DFT results

crystal, symmetry, system, functional, remark, result, measured
SnGeSe2, -, "two-dimensional (2D) nanosheet, +2% biaxial strain in its plane", DFT (PBEsol), doubtful, electron affinity 3.75 eV, -
GaInN2, P3m1, -, SevenNet-0+D3(BJ) (machine-learned potential), -, volume 13.6 Å³ per atom, -
Ga3In2N5, C2, -, DFT (PBEsol), -, mean electron mass 0.08 electron masses, -
TaTi, R-3m, -, PET-MAD-S 1.6 (machine-learned potential), -, energy relative to the P-6m2 structure -10.16 meV/atom, -
GaSBr, Pmmn, -, DFT (PBE), -, hole mass (harmonic mean over directions) 0.709 m_e, -
GaAlN2, R3m, "+3% biaxial strain in the (0001) plane, other dimensions held", DFT (PBE), -, lowest optical phonon at the zone centre (negative if imaginary) 180.4 cm⁻¹, -
P (phosphorus), -, "two-dimensional (2D) nanosheet, -1.6% biaxial strain in its plane", DFT (PBE), -, ionization potential 4.99 eV, -
BiGaO3, C2/m, "+1.6% uniaxial strain along [001], other dimensions held", DFT (PBE), -, "energy relative to the unstrained cell 1.859 meV/atom; uniaxial stress, positive in tension 3.017 GPa", -
Al3Ga3N3As2P, P31m, -, DFT (PBEsol), -, volume 16.1 Å³ per atom, -
GaIn3Sb4, R3m, -, DFT (PBEsol), doubtful, density of states within about 0.2 eV of the Fermi level 0.029 states/eV per atom, -
AlGaSb2, P3m1, -, DFT (PBE), -, shear modulus (Hill average) 27.02 GPa; Young's modulus (Hill average) 67.84 GPa; elastic constant C11 86.68 GPa; elastic constant C12 30.03 GPa; elastic constant C13 20.15 GPa; elastic constant C33 102.3 GPa, -
hexagonal lithium phosphide, -, +3% biaxial strain in the (0001) plane, revPBE+D3(BJ), -, "energy relative to the unstrained cell 10.33 meV/atom; mean in-plane stress, positive in tension 3.983 GPa", -
In3GaBi4, Pmm2, -, DFT (PBEsol), -, longest distance from Bi to its first shell of neighbours 3.850 Å, -
PtSe2 (platinum diselenide), -, "two-dimensional (2D) nanosheet, +4% uniaxial strain in its plane, at right angles to a shortest lattice vector, other dimensions held", HSE06@PBE, -, calculated smallest direct gap 1.828 eV, -
VN (vanadium nitride), P63/mmc, on the lattice of MoN, revPBE, -, density of states within about 0.2 eV of the Fermi level 0.466 states/eV per atom; mean Fermi velocity 2.628 10⁵ m/s, -
GeSiC2, P3m1, -, DFT (PBEsol), -, energy of formation 0.06 eV per atom, -
Pb2Ru2Th, I4/mmm, -, DFT (PBEsol), -, lowest optical phonon at the zone centre (negative if imaginary) -27.88 cm⁻¹, -
WCoP, Pnma, +1.2% shear strain between [010] and [001], DFT-LDA, -, density of states within about 0.4 eV of the Fermi level 0.609 states/eV per atom, -
NbTaSi2, R-3m, -, PET-MAD-S 1.6 (machine-learned potential), without LO-TO splitting, top optical phonon 394 cm⁻¹, -
Sn2SSe, R-3m, -3% biaxial strain in the (10-10) plane, DFT-LDA, -, volume 23.6 Å³ per atom, -
In2S3, R-3m, -, r2SCAN+rVV10, without LO-TO splitting, top optical phonon 297 cm⁻¹, "In2S3 (tetragonal defect spinel, I41/amd): highest zone-centre phonon = 367 cm⁻¹ (Raman scattering)"
WReS2Se2, P-6m2, -1% uniaxial strain along [1-100], PBE+D3(BJ), -, mean transverse strain 0.217 %, -
Zr3C2, P63/mmc, at 2 GPa, DFT (PBEsol), -, lattice constant a 3.284 Å; lattice constant c 16.32 Å; density 6.486 g/cm³; mean distance to the nearest neighbour 2.251 Å; shortest distance from C to its first shell of neighbours 2.225 Å; longest distance from C to its first shell of neighbours 2.356 Å, -
As2RuFeO6, R3m, -, vdW-DF-C09, -, net moment 0.53 μB per atom, -
HfSSe, P3m1, "+1.5% biaxial strain in the (0001) plane, other dimensions held", HSE06 hybrid DFT, -, calculated band gap 1.45 eV, -
NbTaO5, Pm, -, DFT (PBEsol), -, shortest distance from Nb to its first shell of neighbours 1.871 Å; longest distance from Nb to its first shell of neighbours 2.241 Å, -
Al2YInN4, P-42m, -, DFT (PBE), -, lattice constant a 4.718 Å; lattice constant c 4.900 Å; density 4.777 g/cm³; mean distance to the nearest neighbour 2.014 Å; shortest distance from Al to its first shell of neighbours 1.952 Å; longest distance from Al to its first shell of neighbours 1.952 Å, -
ZnGeTi2O6, R3, -2% biaxial strain in the (0001) plane, DFT (PBE), -, "hole mass (harmonic mean over directions) 3.905 m_e; energy relative to the unstrained cell 7.195 meV/atom; mean in-plane stress, positive in tension -4.968 GPa", -
Al2AsSb, R3m, -, PET-OMat-S (machine-learned potential), -, elastic constant C44 29.03 GPa, -
CdAsTe3, C2/m, -3% biaxial strain in the (001) plane, rev-vdW-DF2, -, density of states within about 0.2 eV of the Fermi level 0.287 states/eV per atom, -
Zr2SrBaO6, Amm2, -, DFT (PBE), -, mean electron mass 0.54 electron masses, -
hollandite Ir4KO8, I4/m, -1% uniaxial strain along [001], DFT (PBE), "doubtful: the average over energy may be far from the value at the Fermi level itself, and can even change the other way", density of states within about 0.4 eV of the Fermi level 0.537 states/eV per atom, -